## TaW$_3$S$_5$Te$_3$ (space group Pm, monoclinic)
rev-vdW-DF2 results
volume: 21.0 Å^3/atom

## Ge$_5$S$_4$Se (space group I4/m, tetragonal)
GGA-PBEsol results
volume: 19.5 Å^3/atom

## C$_{34}$H$_{26}$ (space group P-1, triclinic), at a pressure of 1.5 GPa
r2SCAN+D3(BJ) results
volume: 8.5 Å^3/atom
experiment: C34H26 (P-1) at ambient pressure: volume 10.18 Å³/atom (293 K, diffraction)

## Ag (space group Fm-3m)
EAM (force field) results
volume: 17.1 Å^3/atom
experiment: volume 17.06 Å³/atom (diffraction)